Simulation summary

| Formula | Space group | Case | Functional | Remark | Result | experiment |
|---|---|---|---|---|---|---|
| O8 W1 Zn6 | Fm-3m, cubic | at a pressure of 2 GPa | PBE | - | volume 11.3 Å³ per atom | - |
| Lu1 O8 Sc1 Ta2 | P2, monoclinic | -1.5% equibiaxial strain in (001) | PBEsol | - | energy relative to the unstrained structure 5.219 meV/atom; mean in-plane stress σ∥ (positive = tensile) -4.459 GPa | - |
| Ga3 In1 S1 Se3 | P3m1, trigonal | -0.8% equibiaxial strain in (0001) | LDA | - | energy relative to the unstrained structure 1.110 meV/atom; mean in-plane stress σ∥ (positive = tensile) -0.926 GPa | - |
| S1 Se1 Te2 Zn4 | Pmm2, orthorhombic | - | r2SCAN | - | calculated band gap 1.44 eV | - |
| Ni | - | - | revPBE | - | volume 11.1 Å³ per atom | volume = 10.94 Å³/atom (diffraction) |
| HfSSe | C2/m | - | PBE+D3(BJ) | - | volume 23.0 Å³ per atom | - |
| Mo3 W1 | P-1, triclinic | - | PBE | doubtful: it includes the strain energy of another functional's geometry | energy per atom referenced to the P2/m atomic arrangement -1.024 meV/atom | - |
| ScSr2TaO6 | Pmm2 | +1.5% uniaxial strain along [100] | PBE | doubtful | longest Ta–neighbour distance in the first coordination sphere 2.069 Å | - |
| Nb1 P1 | I41md, tetragonal | uniaxial strain ∥ [001]: +1.5% | PBEsol | without LO-TO splitting | maximum zone-center phonon frequency (no LO-TO splitting) 387 cm^-1 | unstrained Nb1 P1 (non-centrosymmetric body-centred tetragonal (NbAs type), I41md): highest zone-centre phonon = 389.2 cm⁻¹ (single crystal, 300 K, polarized micro-Raman) |
| Mg3 O4 Zn1 | R-3m, rhombohedral | - | rigid-ion Morse (force field) | - | total-energy difference E − E_Cmmm -0.45 meV/atom | - |
| Ge2BiSbTe5 | Cm | - | HSE06 | - | calculated band gap 0.26 eV | - |
| Li1 Mn1 O4 P1 | P-421m, tetragonal | - | LAK | not the ground state; doubtful: it includes the strain energy of another functional's geometry | ΔEf -2.48 eV atom⁻¹ | - |
| Ge1 Sb1 Sc1 Te4 | - | 2D form | HSE06 | doubtful: the step to a band edge, which was taken from another method's bands, may not hold here | electron affinity (EA) 3.19 eV | - |
| Fe3 Ga6 Hf1 Nb2 | Immm, orthorhombic | - | PBE | - | ΔEf -0.32 eV atom⁻¹ | - |
| B2 ScAl | Pm-3m, cubic | +4.5% equibiaxial strain in (111) | PBEsol | - | volume 20.3 Å³ per atom | - |
| Ge1 Pd4 Si3 | R3, rhombohedral | - | PBE | - | calculated density 8.076 g/cm³; mean nearest-neighbor separation 2.571 Å; unit cell dimension a 6.876 Å; cell parameter along the c axis 8.775 Å; average Pd-site bond length (13 nearest neighbors) 2.830 Å | - |
| Sc2O3 | R3m | +2.4% uniaxial strain along [11-20] | GW (G₀W₀@PBE) | - | calculated minimum direct band gap 5.416 eV | unstrained Sc2O3 (bixbyite, Ia-3): band gap = 6.3 eV |
| Cu1 O1 S1 Y1 | Pmm2, orthorhombic | at a pressure of 10 GPa | PBE | - | volume 15.8 Å³ per atom | - |
| Al4 Cu3 Li1 O8 | C2, monoclinic | - | rigid-ion Morse (force field) | - | volume 9.7 Å³ per atom | - |
| O8 Sn1 Zr3 | Pm-3m, cubic | - | rigid-ion Morse (force field) | - | volume 11.0 Å³ per atom | - |
| Tl2TeCl6 | Fm-3m | -1% uniaxial strain along [001] | GLLB-SC | - | direction-averaged hole mass mh (harmonic mean) 2.564 m_e | - |
| Ba1 O6 Sr1 Zr2 | Amm2, orthorhombic | +1.5% equibiaxial strain in (001) | SevenNet-l3i5 (machine-learned potential) | - | volume 15.4 Å³ per atom | - |
| As2 Ga4 P1 Sb1 | P-42m, tetragonal | (001) plane strained biaxially by +3%, remaining dimensions unchanged | PBE | - | mean nearest-neighbor separation 2.528 Å; shortest As–neighbor distance in the first coordination shell 2.559 Å; longest As–neighbour distance in the first coordination sphere 2.559 Å | - |
| Li2InSb | P4/mmm | +0.8% biaxial strain in the (001) plane | PBEsol | doubtful: the k-mesh, or the interpolation on it, may be too coarse | energy relative to the unstrained structure 0.390 meV/atom; mean in-plane stress σ∥ (positive = tensile) 0.627 GPa | - |
| Ge2 La1 Pd2 | I4/mmm, tetragonal | - | LDA | - | ΔEf -0.89 eV atom⁻¹ | - |
| Li2 Mg1 O8 V3 | P31c, trigonal | - | PBE+U | - | magnetic moment per atom 0.21 Bohr magnetons per atom | - |
| O6 Sn1 Sr2 Ti1 | P4/mmm, tetragonal | at a pressure of 5 GPa | rigid-ion Morse (force field) | - | volume 12.4 Å³ per atom | - |
| cubic RbPbCl3 | - | at a pressure of 1 GPa | HSE06@PBE | - | calculated band gap 2.42 eV | - |
| In | Fm-3m | - | LDA+SOC | doubtful | average Fermi velocity 13.76 10⁵ m/s | - |
| Ir1 O8 Ru3 | C2/m, monoclinic | -0.75% equibiaxial strain in (001) | revTPSS | - | mean density of states in a window of roughly ±0.4 eV centred on EF 0.512 states/eV per atom | - |
| W3O8 | Cmmm | -0.75% biaxial strain in the (001) plane | PBE | - | volume 11.5 Å³ per atom | - |
| Nb1 Sb1 Se4 | Cmmm, orthorhombic | lattice fixed to that of SbNbS4 | PBEsol | - | mean nearest-neighbor separation 2.482 Å; average Se-site bond length (3 nearest neighbors) 2.541 Å | - |